Sb2Se2Te (space group R-3m, #166) by DFT-LDA → volume 27.1 Å³ per atom [experiment: Sb2Se2Te (R3m): volume = 28.79 Å³/atom (diffraction)]
YScIn2N4 (space group P4/mmm, #123), (001) in-plane biaxial strain of +3.6% by PET-OMAD-S (machine-learned potential) → volume 13.4 Å³ per atom
Ta3NbCr2 (space group P4/mmm, #123) by DFT (PBEsol) → volume 15.4 Å³ per atom
TaWV2S8 (space group Pmm2), +2.4% biaxial strain in the (010) plane by r2SCAN+D3(BJ) → volume 18.9 Å³ per atom
In4Al3PAs6 (space group R3m, #160) by rev-vdW-DF2 → volume 26.4 Å³ per atom
Sb2S2Te (space group C2/m, #12) by HSE06+D3(BJ) → volume 25.3 Å³ per atom
SiGe (space group R3, #146), at 2.5 gigapascals by DFT (PBEsol) → volume 18.7 Å³ per atom
PdSe2Br6 (space group P-1) by optB88-vdW → volume 28.5 Å³ per atom
BaIrPdO6 (space group P312, #149), (0001) in-plane biaxial strain of -2.4% by DFT (r2SCAN) → volume 14.8 Å³ per atom
SrAgSi3 (space group Fmm2, #42) by SG4 → volume 19.1 Å³ per atom
Ag2SnCl6 (space group R-3, #148) by PET-MAD-S 1.6 (machine-learned potential) → volume 25.6 Å³ per atom
AgCuCdSnSeS3 (space group P1, #1), (010) in-plane biaxial strain of -3% by hybrid DFT (HSE06) → volume 23.3 Å³ per atom
AlAg2 (space group I4/mmm, #139) by DFT (PBEsol) → volume 16.0 Å³ per atom
Zr3V3C2N4 (space group P3m1, #156) by DFT (PBEsol) → volume 10.3 Å³ per atom
YAgP (space group P-6m2, #187) by HISS → volume 20.0 Å³ per atom
SnSi5C2 (space group Amm2) by mBEEF → volume 15.6 Å³ per atom
AuCuHgSiS4 (space group I-4, #82) by r2SCAN+SOC → volume 20.4 Å³ per atom
HfTe (space group P-6m2, #187), at 2 gigapascals by rev-vdW-DF2 → volume 23.2 Å³ per atom
LaLuNb2O8 (space group I-4, #82) by hybrid DFT (HSE06) → volume 13.0 Å³ per atom
Al3B2P3As2 (space group R3m, #160), (0001) in-plane biaxial strain of +0.75% by OFR2 → volume 18.0 Å³ per atom
AlB2-type scandium diboride by mBEEF → volume 10.0 Å³ per atom [experiment: volume = 10.08 Å³/atom (diffraction)]
Ca2O5I (space group C2, #5) by vdW-DF3-opt1 → volume 15.7 Å³ per atom
YIrPO (space group P4/nmm, #129) by SevenNet-l3i5 (machine-learned potential) → volume 15.6 Å³ per atom
In2Ga2AsSb3 (space group Pmm2), +1% biaxial strain in the (100) plane by rev-vdW-DF2 → volume 32.0 Å³ per atom